Computed values

In the lab, BaO (halite type, Fm-3m) shows a density of 6.02 g/cm³. r2SCAN gives B8 BaO an a-axis lattice constant of 3.785 Å, a lattice constant c of 6.615 Å, a ρ of 6.203 g/cm^3 and an avg. NN distance rNN of 2.741 Å. When InSe (P-6m2) at ambient pressure is measured, a = 4.005, c = 16.64 Å (X-ray diffraction). When InSe (phase not stated) at ambient pressure is measured, the density is 5.55 g/cm³. r2SCAN+D3(BJ) predicts that epsilon-InSe (at 4 GPa) has an a-axis lattice constant of 3.921 Å, a lattice constant c of 16.01 Å, a ρ of 6.038 g/cm^3, an avg. NN distance rNN of 2.605 Å, a shortest In nearest-neighbour distance of 2.604 Å and a first-shell In bond distance (max.) of 2.728 Å. r2SCAN predicts that AlCuNiTi (#216) has an a-axis lattice constant of 5.911 Å, a ρ of 6.338 g/cm^3 and an avg. NN distance rNN of 2.560 Å. When Li5NBr2 (Immm) is measured, a = 6.024, b = 11.796, c = 3.907 Å (powder X-ray diffraction, on the paper's own axes). HSE06 predicts that Li₅NBr₂ (#71) has an a-axis lattice constant of 3.881 Å, a b-axis lattice constant of 6.019 Å, a lattice constant c of 11.74 Å, a ρ of 2.526 g/cm^3, an avg. NN distance rNN of 2.099 Å and a shortest Br nearest-neighbour distance of 2.669 Å. HSE06 predicts that Au₃KRb₂As₂ (#166) (at 2 GPa) has an a-axis lattice constant of 6.204 Å, a lattice constant c of 20.38 Å, a ρ of 6.972 g/cm^3, an avg. NN distance rNN of 2.862 Å and an average of the 3 shortest interatomic distances from the As site of 2.496 Å. r2SCAN gives Sr₂Cs₂PAs (#99) an a-axis lattice constant of 5.424 Å, a lattice constant c of 8.215 Å, a ρ of 3.757 g/cm^3, an avg. NN distance rNN of 3.253 Å and an average nearest-neighbor distance around As (CN = 4) of 3.126 Å. HSE06 gives SnPbSc₂O₆ (#146) an a-axis lattice constant of 5.531 Å, a lattice constant c of 14.73 Å, a ρ of 6.533 g/cm^3, an avg. NN distance rNN of 2.093 Å, a shortest Sn nearest-neighbour distance of 2.067 Å and a first-shell Sn bond distance (max.) of 2.113 Å. r2SCAN predicts that AlB₇N₈ (#156) has an a-axis lattice constant of 2.620 Å, a lattice constant c of 17.36 Å, a ρ of 3.455 g/cm^3, an avg. NN distance rNN of 1.574 Å, a shortest B nearest-neighbour distance of 1.532 Å and a first-shell B bond distance (max.) of 1.604 Å. r2SCAN gives ordered MgS₀.₂₅Te₀.₇₅ (#8) an a-axis lattice constant of 14.68 Å, a b-axis lattice constant of 4.426 Å, a lattice constant c of 7.667 Å, a ρ of 3.469 g/cm^3, an avg. NN distance rNN of 2.628 Å and a conventional unit-cell parameter β of 100.3 deg. r2SCAN gives ZnAgPO₄ (#82) ((001) in-plane biaxial strain of +0.8%) an a-axis lattice constant of 5.182 Å, a lattice constant c of 7.412 Å, a ρ of 4.476 g/cm^3, an avg. NN distance rNN of 1.721 Å, a shortest Zn nearest-neighbour distance of 1.948 Å and a first-shell Zn bond distance (max.) of 1.948 Å. Measurements on SnHgCu2S4 (I-42m) find a = 5.575 Å (tetragonal) and a density of 5.56 g/cm³ (tetragonal). r2SCAN predicts that stannite-type SnHgCu₂S₄ has an a-axis lattice constant of 5.588 Å, a lattice constant c of 10.93 Å, a ρ of 5.593 g/cm^3, an avg. NN distance rNN of 2.357 Å, a shortest S nearest-neighbour distance of 2.307 Å and a first-shell S bond distance (max.) of 2.570 Å. r2SCAN gives CdHg3Se4 (R3m) (at 0.5 GPa) an a-axis lattice constant of 4.353 Å, a lattice constant c of 42.56 Å, a ρ of 7.349 g/cm^3, an avg. NN distance rNN of 2.661 Å and an average of the 4 shortest interatomic distances from the Se site of 2.664 Å.